Simulation summary

S<sub>3</sub>Se<sub>4</sub>TeW<sub>4</sub> (Cm) (uniaxial strain ∥ [010]: -0.8%) was studied in rev-vdW-DF2, where its computed smallest direct gap equals 1.173 eV. Within PBE, wurtzite SiGe (P63mc) (+2.4% biaxial strain in the (10-10) plane, other dimensions held) is found to have a lowest optical phonon at the zone centre (negative if imaginary) of 76.38 cm⁻¹. BaO<sub>6</sub>PbSn<sub>2</sub> (P4/mmm) (uniaxial strain ∥ [110]: -2%) was studied in PBE, where its energy relative to the unstrained cell equals 4.075 meV/atom and its uniaxial stress, positive in tension equals -4.374 GPa. Measurements on Gd2O3 (body-centred cubic, Ia-3) find a formation enthalpy of -433.9 kcal/mol (298.15 K). Within PBEsol, Gd<sub>2</sub>O<sub>3</sub> (P-4m2) is found to have a formation energy of -3.33 eV per atom. Within PET-OMat-S (machine-learned potential), LaNiSnH2 (P63/mmc) (-3% uniaxial strain along [0001]) is found to have a volume of 14.5 Å³ per atom. CLaLuO (R3m) was studied in SevenNet-0 (machine-learned potential), where its lowest optical phonon at the zone centre (negative if imaginary) equals 77.14 cm⁻¹. Within HSE06, CuLi<sub>2</sub>Sb (F-43m) (+1% isotropic strain within the (001) plane) is found to have a computed band gap of 0.93 eV. InO<sub>3</sub>Sc (P3m1) was studied in GW (G0W0 from PBE), where its computed smallest direct gap equals 3.384 eV. Within PBEsol, ordered Ta<sub>0.125</sub>Nb<sub>0.875</sub>C (P2/m) (constrained to the TaNb<sub>7</sub>N<sub>8</sub> lattice) is found to have a computed band gap of 0.00 eV. Within LDA, Al<sub>4</sub>As<sub>2</sub>PSb (Pm) (+2.4% uniaxial deformation along [001], cell otherwise fixed) is found to have an energy relative to the unstrained cell of 5.401 meV/atom and a uniaxial stress, positive in tension of 3.070 GPa. Ba<sub>3</sub>O<sub>9</sub>V<sub>2</sub>Zn (P-3m1) was studied in r2SCAN, where its magnetic moment equals 0.00 μB per atom. Within PBEsol, AgO<sub>2</sub>Y (P6<sub>3</sub>/mmc) (-1.5% isotropic strain within the (11-20) plane) is found to have a volume of 15.9 Å³ per atom. Ga<sub>5</sub>InPSb<sub>5</sub> (Pmm2) was studied in PBEsol, where its computed band gap equals 0.00 eV. Within rigid-ion Morse (force field), CrFeO<sub>3</sub> (R32) (+1.5% isotropic strain within the (11-20) plane) is found to have an energy relative to the unstrained cell of 5.134 meV/atom and a mean in-plane stress, positive in tension of 5.573 GPa. Ag<sub>2</sub>InO<sub>5</sub>Ta (P4mm) was studied in r2SCAN, where its volume equals 14.4 Å³ per atom. Within r2SCAN, ordered AlSe<sub>0.25</sub>S<sub>0.75</sub> (Pm) (remark: doubtful: it includes the strain energy of another functional's geometry) is found to have a formation energy of -0.93 eV per atom. Ir2Pt2GeSi3 (Pm) was studied in PBEsol, where its computed band gap equals 0.00 eV. Within PBEsol, CuAu-ordered Ga2AsSb (P-4m2) is found to have a volume of 25.6 Å³ per atom. zinc blende AsGa (F-43m) (uniaxial strain ∥ [111]: +1%) was studied in GFN1-xTB (tight binding), where its lowest optical phonon at the zone centre (negative if imaginary) equals 207.6 cm⁻¹. In experiments on Co3Ta (Pm-3m), the volume is 12.36 Å³/atom (diffraction). Within PBE, γ′-Co<sub>3</sub>Ta is found to have a volume of 12.1 Å³ per atom. Within vdW-DF2, Pb2TiMoO6 (I4/m) is found to have a volume of 13.6 Å³ per atom. LiNa<sub>3</sub>S<sub>4</sub>Zn<sub>2</sub> (Imm2) was studied in SevenNet-0 (machine-learned potential), where its volume equals 20.1 Å³ per atom. Within PBEsol, Sb<sub>2</sub>SrV (I4/mmm) (constrained to the SrVBi<sub>2</sub> lattice) (remark: doubtful) is found to have a spin polarisation near the Fermi level of 33.65 %. LiNaO<sub>6</sub>V<sub>2</sub> (C2/c) (-1% isotropic strain within the (001) plane) was studied in PET-OMat-S (machine-learned potential), where its energy relative to the unstrained cell equals 0.399 meV/atom and its mean in-plane stress, positive in tension equals -0.464 GPa.